DFT results

HSE12s predicts that a (110) slab of TiNbVIr (F-43m) (8.7 Å film) has a calculated bandgap energy of 0.00 eV.
r2SCAN predicts that the (10-11) surface of Ag2CuAl2 (R-3m) (7.4 Å film) has a calculated bandgap energy of 0.00 eV.
LDA gives Mo2CoB2 (Immm) a calculated bandgap energy of 0.00 eV.
HSE06 gives Ag3BrI2 (Imm2) a calculated bandgap energy of 2.43 eV.
TASK predicts that Ag3ZnIn8 (Pm-3m) has a calculated bandgap energy of 0.00 eV.
r2SCAN predicts that a (110)-oriented film of TiW2Mn (about 9 Å thick, with Nb for the outermost Ti) has a calculated bandgap energy of 0.00 eV.
r2SCAN gives the (110) surface of Ru2Rh2NiAl5 (P4mm) (8.4 Å film) a calculated bandgap energy of 0.00 eV.
HSE06 gives a (100) slab of LaScP (I4/mmm) (4.2 Å film) a calculated bandgap energy of 0.00 eV.
r2SCAN+D4 gives a (11-20) slab of BaAuO2 (R-3m) (8.4 Å film) a calculated bandgap energy of 0.00 eV.
LDA gives WN2 (P6422) a calculated bandgap energy of 0.76 eV.
vdW-DF-cx predicts that PdIn2 (Fddd) has a calculated bandgap energy of 0.00 eV.
PBEsol predicts that a (101) slab of Ti2TaNi2Al5 (P4/mbm) (7.1 Å film) has a calculated bandgap energy of 0.00 eV.
vdW-DF predicts that a (101) slab of Sc4HfPd5 (P4/mmm) (12.8 Å film) has a calculated bandgap energy of 0.00 eV.
TM predicts that a (11-20) slab of TaCrB4 (P6/mmm) (9.2 Å film) has a calculated bandgap energy of 0.00 eV.
optB88-vdW predicts that CaLa2Ir (R-3m) has a calculated bandgap energy of 0.00 eV.
HSE06 predicts that a (100) slab of NaCa3Bi2H (Immm) (9.2 Å film) has a calculated bandgap energy of 0.41 eV.
TASK gives an isolated sheet of ZrSe2Cl2 (C2/m) (2 layers) a calculated bandgap energy of 2.06 eV.
HSE06 gives RuPS (P21/c) a calculated bandgap energy of 1.33 eV.
HSE06 gives a (0001) slab of Co2Sn3 (P63/mmc) (6.3 Å film) a calculated bandgap energy of 0.00 eV.
HSE06 predicts that L21 TaCo2Al has a calculated bandgap energy of 0.00 eV.
HSE06 predicts that a (100) slab of ScPd7Ge2 (I4/mmm) (4.0 Å film) has a calculated bandgap energy of 0.00 eV.
HISS predicts that an isolated sheet of HfVSe3Te (Cm) (1 layer) has a calculated bandgap energy of 0.00 eV.
r2SCAN gives MoNiSi (Pnma) a calculated bandgap energy of 0.00 eV.
r2SCAN+SOC predicts that ScTe4 (P4/mcc) has a calculated bandgap energy of 0.00 eV.
HSE03 gives a (11-20) slab of SrNiSi2 (R3m) (5.8 Å film) a calculated bandgap energy of 0.00 eV.
HISS+SOC gives the (11-20) surface of CdZn4S2Te3 (R3m) (8.3 Å film) a calculated bandgap energy of 2.78 eV.
r2SCAN+rVV10 predicts that the (110) surface of PbPo (Fm-3m) (11.6 Å film) has a calculated bandgap energy of 0.23 eV.
PBEsol+DMFT gives a (11-20)-oriented film of PtAu3 (about 7 Å thick ({110} on the underlying cubic axes), with Ni for the outermost Au) a calculated bandgap energy of 0.00 eV.
PBEsol gives Ca2AgBiS4 (P2/m) a calculated bandgap energy of 1.00 eV.
When WO2Cl2 (Cc) is measured, the band gap is 2.8 eV (UV-vis diffuse reflectance). HSE12s gives tungsten dichloride dioxide (Cc) a calculated bandgap energy of 3.23 eV.
DD-PBE0 predicts that CN (Pnnm) has a calculated bandgap energy of 5.59 eV.
HSE06 gives InGa2Sn (P4/nmm) a calculated bandgap energy of 0.00 eV.